Calculated properties

[HSEsol] stannite-type Cu2SiTe4Zn: volume = 26.0 Å³/atom
[r2SCAN meta-GGA] cubic CoGaRhSc (F-43m): volume = 14.1 Å³/atom
[HSE06 hybrid DFT] orthorhombic GeHo2MgO6 (Pmc21): volume = 12.3 Å³/atom
[HSEsol] Ag16In16PSe15S15At (P1): volume = 25.7 Å³/atom
[r2SCAN+rVV10] trigonal N4Si2Ti (P-3m1): volume = 10.2 Å³/atom
[r2SCAN+rVV10] triclinic ReSeTe (P-1): volume = 23.2 Å³/atom
[r2SCAN+rVV10] rhombohedral BiSbSe3 (R3m): volume = 28.2 Å³/atom
[r2SCAN+U+rVV10] orthorhombic NiO4Se (Cmcm): volume = 11.5 Å³/atom; vs lab value: volume = 11.58 Å³/atom (diffraction)
[r2SCAN+rVV10] trigonal B8BiPbSc5 (P3m1), treated as non-magnetic: volume = 13.4 Å³/atom
[r2SCAN meta-GGA] tetragonal O6RhTa2 (P42/mnm): volume = 11.8 Å³/atom
[r2SCAN meta-GGA] triclinic F5H6MgN3SrZn2 (P1): volume = 12.7 Å³/atom
[r2SCAN meta-GGA] orthorhombic NbPdTa10 (Cmmm): volume = 18.1 Å³/atom